Computed values

| crystal | space group | case | theory | remark | result | experimental value |
|---|---|---|---|---|---|---|
| L12 Pd3Sn | Pm-3m | -2% biaxial strain in the (001) plane | PBEsol | - | E_strain 9.170 meV per atom; avg. in-plane stress (+ = tension) -5.022 GPa | - |
| Pd5Ni | C2/m | - | PBEsol | - | electronic density of states near the Fermi level (within about 0.2 eV) 1.669 states/eV per atom; spin polarisation of the electronic states near the Fermi level -53.80 %; largest single-site spin moment (m_max) 0.981 μB | - |
| Ca2AuO2I | R-3m | - | MACE-MPA-0 (machine-learned potential) | - | ΔE_f -2.03 eV atom⁻¹ | - |
| Hf3Pd4Si4 | Immm | - | MACE-MPA-0 (machine-learned potential) | - | Voigt–Reuss–Hill shear modulus 78.02 GPa; Hill Young's modulus E_H 203.6 GPa; polycrystalline Poisson's ratio ν (Hill average) 0.305; polycrystalline longitudinal elastic wave velocity v_l 5.241 km/s; shear sound speed (polycrystalline) 2.776 km/s; Debye temperature from elastic constants 366.5 K | - |
| orthorhombic MgTiCdGa | Pmmm, orthorhombic | under biaxial strain of -1.5% in the (010) plane | LAK | - | electronic density of states near the Fermi level (within about 0.2 eV) 0.446 states/eV per atom; mean Fermi velocity ⟨v_F⟩ 4.567 10⁵ m/s | - |
| orthorhombic Cu2ZnGeSTe3 | Amm2, orthorhombic | - | r2SCAN | - | V/N 25.0 Å³ per atom | - |
| monoclinic Fe5Te8 | C2/m, monoclinic | keeping the V5Te8 lattice | r2SCAN | - | electronic density of states near the Fermi level (within about 0.4 eV) 0.674 states/eV per atom; spin polarisation of the electronic states near the Fermi level -10.36 %; largest single-site spin moment (m_max) 2.813 μB | - |
| trigonal GeSnS2Te2 | P-3m1, trigonal | keeping the HfSnS2Te2 lattice | r2SCAN | - | calculated bandgap 0.00 eV | - |
| triclinic InAlBSb3 | P1, triclinic | Cm-type order, 71% pairs of dissimilar atoms | LDA | - | V/N 25.8 Å³ per atom | - |
| Ba2CrNbO6 | Fm-3m | - | DD-r2SCANH | not the ground state | total magnetic moment per atom 0.30 μB per atom | - |
| CoNi5Si3 | Amm2 | - | PBEsol | - | electronic density of states near the Fermi level (within about 0.2 eV) 0.500 states/eV per atom | - |
| C12H14N4O6Hg | P-1 | on the lattice of C12H14N4O6Zn | rVV10 | doubtful | hole effective mass (harmonic mean over directions) 3.595 m0 | - |
| rhombohedral Cd3HgZnS5 | R3m, rhombohedral | - | HSE06 | - | ΔE_f -0.66 eV atom⁻¹ | - |
| CrOCl | - | 2D form, in-plane uniaxial ε = -0.5%, ⊥ shortest lattice translation | PET-OMat-S (machine-learned potential) | - | E_strain 0.257 meV per atom; uniaxial stress (tension positive) -0.799 N/m | - |
| hexagonal W2MoS6 | P-6m2, hexagonal | - | HSE03 | - | calculated bandgap 1.28 eV | - |
| rhombohedral Ge4SSe2Te | R3m, rhombohedral | - | LDA | doubtful: it relaxed to a cell whose proportions differ from the given one's by over 8% | calculated minimum direct band gap 0.263 eV | - |
| RbRhS2 | R-3m | - | r2SCAN | - | incompressibility 71 GPa | - |
| cubic TbAuCu4 | F-43m, cubic | keeping the UAuCu4 lattice | PBEsol | - | spin polarisation of the electronic states near the Fermi level -69.42 % | - |
| LiLuCl4 | I41/a | +2.4% biaxial strain in the (100) plane, other dimensions held | MACE-MPA-0 (machine-learned potential) | - | E_strain 6.901 meV per atom; avg. in-plane stress (+ = tension) 1.891 GPa | - |
| tetragonal CuCdHgGaS4 | I-4, tetragonal | keeping the CuCdHgGaSe4 lattice | HSE06 | - | calculated minimum direct band gap 1.042 eV | - |
| 9R-BaRuO3 | - | -0.75% uniaxial deformation along [1-100] | PBEsol | - | V/N 13.4 Å³ per atom | unstrained BaRuO3 (R-3m): volume 13.78 Å³/atom (diffraction) |
| tetragonal Gd2MoO2 | I4/mmm, tetragonal | - | r2SCAN | - | calculated bandgap 0.00 eV | - |
| rhombohedral SnGeSeTe | R3m, rhombohedral | under biaxial strain of -2% in the (10-10) plane | r2SCAN | - | V/N 27.4 Å³ per atom | - |
| Sn2GeSSe5 | P3m1 | - | LDA | - | incompressibility 39 GPa | - |
| orthorhombic ordered Hf0.25Zr0.75O2 | C222, orthorhombic | - | r2SCAN | doubtful | hole effective mass (harmonic mean over directions) 1.964 m0 | - |
| tetragonal Mg2BeZn2Te5 | I-4m2, tetragonal | - | PBEsol | - | ΔE_f -0.53 eV atom⁻¹ | - |
| Sr2UNiO6 | Fm-3m | - | PBEsol | - | ΔE_f -2.69 eV atom⁻¹ | - |
| rhombohedral ordered W0.5Mo0.5N | R-3m, rhombohedral | - | MS2 | - | electronic density of states near the Fermi level (within about 0.2 eV) 0.702 states/eV per atom; mean Fermi velocity ⟨v_F⟩ 5.082 10⁵ m/s | - |
| monoclinic Cd2Zn2Se3Te | C2, monoclinic | under biaxial strain of +1% in the (001) plane | r2SCAN | - | V/N 27.3 Å³ per atom | - |
| trigonal RuRh4Ni5 | P3m1, trigonal | +2.25% biaxial strain parallel to (0001), zero out-of-plane strain | PBEsol | - | electronic density of states near the Fermi level (within about 0.2 eV) 1.737 states/eV per atom; spin polarisation of the electronic states near the Fermi level -36.00 %; largest single-site spin moment (m_max) 0.810 μB; E_strain 21.71 meV per atom; avg. in-plane stress (+ = tension) 11.74 GPa | - |
| alpha-cristobalite GeO2 | P4_12_12, tetragonal | - | HSE06 | - | average electron effective mass 0.45 m0 | - |
| monoclinic GeSeS | P2/m, monoclinic | - | MACE-MPA-0 (machine-learned potential) | without LO-TO splitting | highest phonon wavenumber at q = 0 (without LO–TO splitting) 374 cm^-1 | - |